First-principles data

Fe5Pb (space group P-3m1); AM05; average DOS within approximately ±0.2 eV of the Fermi level 0.695 states/eV per atom; degree of spin polarisation around EF -31.86 %; largest atomic spin magnetic moment 2.569 μ_B
CH3N3O2Se (space group P-1), biaxially strained by +0.8% in the (010) plane; HSE06+D3; maximum distance from C to its first-shell neighbors 1.089 Å
Al2Ga2InP5 (space group C2221); r²SCAN; heat of formation -0.6 eV atom⁻¹
CuPdV3 (space group I4mm), +3% (001) biaxial strain, out-of-plane dimension fixed; r²SCAN; average DOS within approximately ±0.2 eV of the Fermi level 0.846 states/eV per atom; energy difference ΔE with respect to the unstrained lattice 28.66 meV per atom; average in-plane stress (tensile positive) 11.02 GPa
Al4PAs3 (space group Amm2), in the Ga4PAs3 lattice; B3PW91; computed min. direct gap 2.671 eV
Cr2N (chromium heminitride) (space group P42/mnm); r²SCAN; mean atomic volume 10 Å³ per atom; vs experiment: Cr2N (P-31m): volume 9.97 Å³/atom (diffraction)
Ir3FeTa4 (space group I4/mmm), in the Hf4FeIr3 lattice; rev-vdW-DF2; average DOS within approximately ±0.2 eV of the Fermi level 0.978 states/eV per atom; degree of spin polarisation around EF 2.89 %; largest atomic spin magnetic moment 1.944 μ_B
Mn2Ca3O7 (space group I4/mmm); TASK (remark: not the ground state); average DOS within approximately ±0.4 eV of the Fermi level 0.417 states/eV per atom; degree of spin polarisation around EF 56.42 %; largest atomic spin magnetic moment 2.933 μ_B
quaternary Heusler MnFeCoGa (space group F-43m); r²SCAN; mean atomic volume 12 Å³ per atom
Cd2Ti6C (space group Fm-3m); PBEsol+DMFT; maximum dynamically screened moment of a d shell in the paramagnetic state 0.313 μ_B; maximum instantaneous local moment of a d shell 1.685 μ_B; ratio of the quasiparticle effective mass to the band mass 1.299
Ni2Mo5 (space group C2/m); r²SCAN; mean atomic volume 14 Å³ per atom
La6SiC2I6 (space group C2/m); TASK (remark: doubtful); harmonic mean of the directional hole effective masses 2.912 mₑ
C10H12N2O8S2 (space group P-1), -1% biaxial strain in the (001) plane; PET-OMat-S+D3(BJ) (machine-learned potential); mean atomic volume 10 Å³ per atom; vs experiment: unstrained C10H12N2O8S2 (P-1): volume 10.53 Å³/atom (diffraction)
Ni2Mo3W3 (space group P4mm), +3% shear, axes [001] and [110]; HSE12+SOC; average DOS within approximately ±0.2 eV of the Fermi level 0.545 states/eV per atom
full-Heusler SnNi2Hf; rSCAN; average DOS within approximately ±0.2 eV of the Fermi level 0.487 states/eV per atom; average Fermi velocity 4.241 10⁵ m/s
rhombohedral SrUO4; LDA; harmonic mean of the directional hole effective masses 1.479 mₑ
InBi (indium monobismuthide) (space group P4/nmm); GGA-PBEsol (remark: doubtful: it relaxed to a cell whose proportions differ from the given one's by over 8%); average DOS within approximately ±0.2 eV of the Fermi level 0.291 states/eV per atom; average Fermi velocity 6.614 10⁵ m/s
Ti5Se4 (space group I4/m); GGA-PBEsol; heat of formation -1.1 eV atom⁻¹
GaInP2 (space group P3m1), biaxially strained by -1.5% in the (0001) plane; r²SCAN; mean atomic volume 22 Å³ per atom
Ti4Zr2NbScAs4 (space group Amm2); HSEsol; average DOS within approximately ±0.4 eV of the Fermi level 0.437 states/eV per atom
LiS (dilithium disulfide) (space group P63/mmc), biaxially strained by +1.5% in the (0001) plane; MN15; computed band gap Eg 4.5 eV
TiCo2Si2 (space group I4/mmm), in the Co2HfSi2 lattice; r²SCAN; average DOS within approximately ±0.2 eV of the Fermi level 0.525 states/eV per atom
LiCuZnHfS4 (space group P222), -1% uniaxial strain along [010]; HSE; electron effective mass 0.50 mₑ
CoNaCs2C6N6 (space group Fm-3m); rSCAN; computed band gap Eg 4.8 eV